GaAlAsSb (space group P3m1), +0.8% biaxial strain in the (0001) plane; GGA-PBE; out-of-plane strain normal to (0001): -0.310 %
TaLi$_{7}$O$_{6}$ (space group R3), (0001) biaxial strain, ε = +1.5%; GGA-PBE; m$_{h}$* (harmonic average over directions): 1.191 m_e; strain energy E$_{s}$: 2.212 meV per atom; average of the two in-plane principal stresses (tension taken as positive): 2.436 GPa
TaSi3C4 (space group Pm); GGA-PBE (remark: doubtful: it includes the strain energy of another functional's geometry); formation energy: 0.56 eV/atom
Ir (space group Im-3m); SCAN (remark: doubtful: the cell isn't fully relaxed); atomic volume: 14.4 Å^3/atom [experimental value: Ir (Fm-3m): volume 14.15 Å³/atom (diffraction)]
forsterite (Mg2SiO4) (space group Pnma); GGA-PBEsol; atomic volume: 10.4 Å^3/atom [experimental value: volume 10.37 Å³/atom (295 K, diffraction)]
ZrGe2SiO8 (space group C2), C2 order with 100% unlike pairs; HSE06 hybrid DFT; calculated band gap: 6.28 eV
ReMo$_{3}$S$_{8}$ (space group Imm2), at 1 gigapascals; GFN1-xTB (tight binding) (remark: doubtful: it relaxed to a cell whose proportions differ from the given one's by over 8%); average DOS within approximately ±0.4 eV of the Fermi level: 0.228 states/eV per atom
wurtzite CdSe (space group P63mc); GGA-PBEsol; G$_{VRH}$: 14.81 GPa; Hill-averaged Young's modulus: 40.58 GPa; second-order elastic constant C$_{11}$: 72.94 GPa; second-order elastic constant C$_{12}$: 44.45 GPa; second-order elastic constant C$_{13}$: 37.95 GPa [experimental value: shear modulus 15.3 GPa, Young's modulus 42 GPa, C11 70.46 GPa (hexagonal, single crystal, 298 K), C12 45.2 GPa, C13 39.3 GPa (single crystal, 298 K)]
ZnCd$_{2}$S$_{2}$Se (space group Imm2); GGA-PBE; calculated lowest direct band-gap energy E$_{dir}$: 0.891 eV
Hf$_{3}$ZrO$_{8}$ (space group P2/m); GGA-PBEsol; effective mass of electrons: 0.88 m_e
TiZrSr$_{2}$O$_{6}$ (space group I4/m), -1% strain applied along the [001] axis; HSE03; calculated lowest direct band-gap energy E$_{dir}$: 3.959 eV
rutile titanium(IV) oxide; PET-MAD-S 1.6 (machine-learned potential) (remark: without LO-TO splitting); highest Γ-point phonon frequency: 782 1/cm [experimental value: highest zone-centre phonon 826 cm⁻¹ (rutile, Raman)]
Sn$_{2}$CuCoNb$_{2}$ (space group P3m1); PET-OMat-S (machine-learned potential); formation energy: -0.05 eV/atom
Al$_{7}$V$_{4}$Er$_{4}$ (space group I4/mmm); GGA-PBE; formation energy: -0.17 eV/atom
magnesium silicon arsenide (MgSiAs$_{2}$) (space group R$\bar{3}$m), (0001) biaxial strain, ε = +2%; GGA-PBEsol; lowest optical-branch frequency at the BZ center (negative for an imaginary mode): 115.2 1/cm
HfZr (space group P-6m2), +2% biaxial strain in the (0001) plane; revPBE; average DOS within approximately ±0.2 eV of the Fermi level: 0.891 states/eV per atom; Fermi-surface average of v$_{F}$: 3.299 10⁵ m/s; strain energy E$_{s}$: 9.807 meV per atom; average of the two in-plane principal stresses (tension taken as positive): 3.413 GPa
CSi$_{7}$ (space group Pm), -3% strain applied along the [100] axis; GGA-PBEsol; average DOS within approximately ±0.2 eV of the Fermi level: 0.090 states/eV per atom
Fe$_{3}$VN (space group P4/mmm), (110) biaxial strain, ε = -1%; GGA-PBEsol (remark: doubtful); lattice parameter a: 3.657 Å; c: 3.794 Å; mass per unit volume: 7.610 g cm⁻³; mean nearest-neighbour (NN) spacing: 1.989 Å; shortest V–neighbor distance in the first coordination shell: 1.897 Å; longest V–X distance (X = first-shell neighbor): 1.897 Å
zinc-blende mercury(II) sulfide, in the CdS lattice; Stillinger-Weber (force field); B$_{0}$: 71 GPa [experimental value: HgS (P3221): bulk modulus 19.4 GPa (powder, high-pressure X-ray diffraction to 20 GPa)]
Mn$_{3}$Pt (space group Pm$\bar{3}$m); GGA-PBE; average DOS within approximately ±0.2 eV of the Fermi level: 1.188 states/eV per atom; spin polarization ratio near the Fermi energy: 16.60 %; maximum atom-resolved spin moment: 0.708 μ_B [experimental value: ordered moment 3 μB (for Mn, 77 K, neutron powder diffraction)]
SrGa2Al2 (space group C2/m); r2SCAN+rVV10; calculated band gap: 0.00 eV
PtRbCsCl$_{3}$Br$_{3}$ (space group R3m); DFT-LDA; formation energy: -1.51 eV/atom
SiGe (space group Cm), (010) biaxial strain, ε = -0.8%; Tersoff (force field); strain energy E$_{s}$: 1.597 meV per atom; average of the two in-plane principal stresses (tension taken as positive): -1.535 GPa
Zn$_{5}$Se$_{2}$Te$_{3}$ (space group I$\bar{4}$m2), +1.5% strain applied along the [001] axis; GGA-PBE; strain energy E$_{s}$: 0.700 meV per atom; applied uniaxial stress (σ > 0 for tension): 0.629 GPa